First-principles data

AlRh2W [P4/mmm]; r2SCAN+rVV10+SOC; volume: 13.8 Å³ per atom
Al7Ag [Fm-3m]; EAM (force field); volume: 16.6 Å³ per atom
GaIn3ScN5 [R3m]; PET-OMat-S (machine-learned potential); volume: 14.9 Å³ per atom
Ir4Ru [R-3m]; HSE03; volume: 13.9 Å³ per atom
stannite Cu2CdSnSe4 [I-42m], +4.5% uniaxial strain along [001]; BLYP+D3; volume: 25.1 Å³ per atom [expt.: unstrained Cu2CdSnSe4 (I-42m): volume = 24.26 Å³/atom (diffraction)]
PtMo [P4/nmm]; MS-PBEl; volume: 15.2 Å³ per atom
Na2H6PtO6 [P-3]; r2SCAN+D3(BJ); volume: 8.7 Å³ per atom [expt.: volume = 9.33 Å³/atom (diffraction)]
SrB2PtO6 [R-3], biaxially strained by +3% in the (11-20) plane; DFT (PBEsol); volume: 11.8 Å³ per atom
B2 PdAl [Pm-3m]; HISS; volume: 14.1 Å³ per atom
TaVC [P21/m]; r2SCAN+SOC; volume: 12.4 Å³ per atom
Pb3HgS2Se2 [Pmm2]; BEEF-vdW; volume: 29.0 Å³ per atom
WTiSSe3 [P3m1]; rVV10; volume: 21.3 Å³ per atom